| Formula | Symmetry | Case | Functional | Remark | Result | experiment |
|---|---|---|---|---|---|---|
| In₅NP₃As | Cm | (010) slab, film thickness 8.1 Å | r²SCAN | - | calculated lowest direct bandgap 1.324 eV | - |
| TiP₂O₆F₂ | P3̄ | two-dimensional crystal, 2L | r2SCAN+D3(BJ) | - | calculated lowest direct bandgap 3.717 eV | - |
| RbScTe₂ | R3̄m | - | HISS | - | calculated lowest direct bandgap 2.675 eV; mh* (harmonic average over directions) 0.320 m0 | - |
| Cd₃Zn₂Se₂Te₃ | Imm2 | (100) slab, film thickness 8.7 Å | optB88-vdW | - | calculated lowest direct bandgap 1.328 eV | - |
| BiGaO₃ | Pnma | (100) slab, film thickness 8.4 Å | HSE | - | calculated lowest direct bandgap 3.499 eV | - |
| Pt₂SSe₂Te | P2₁ | two-dimensional crystal, 3L | mTASK | - | calculated lowest direct bandgap 1.157 eV | - |
| Ca₄ZnO₅ | I4 | (100) slab, film thickness 11.0 Å | HSE | - | calculated lowest direct bandgap 3.808 eV | - |
| Pb₅SSe₄ | I4/m | - | r²SCAN | - | calculated lowest direct bandgap 0.676 eV | - |
| Cu₂ZrS₃ | C2/m | (110) slab, film thickness 10.9 Å | WC | - | calculated lowest direct bandgap 0.847 eV | - |
| Ba₂SrIn₂As₄ | C2/m | (010) slab, film thickness 4.3 Å | GGA-PBEsol | doubtful: the gap is so narrow that the bands may be crossed or inverted | calculated lowest direct bandgap 0.172 eV | - |
| TaIrO₄ | C2/m | - | HSE | - | calculated lowest direct bandgap 2.834 eV | - |
| ST12 Ge | - | (100) slab, 14.8 Å thick hydrogen-passivated film | HSE | - | calculated lowest direct bandgap 1.536 eV | - |
| Ag2SnS2Te | Cmc21 | (100) surface, 18.4 Å film | HISS | - | calculated lowest direct bandgap 2.040 eV | - |
| YScCu2O4 | P-3m1 | (11-20) surface, 5.0 Å film | HISS | - | calculated lowest direct bandgap 3.748 eV | - |
| CaO2 | - | (001) film, about 14 Å thick, with Ba for the outermost Ca | HSE | - | calculated lowest direct bandgap 2.200 eV | - |
| La₂Ti₂O₇ | C2/m | - | HSE | - | calculated lowest direct bandgap 5.908 eV | La2Ti2O7 (layered perovskite, P21): band gap = 4.05 eV (powder, UV-Vis diffuse reflectance) |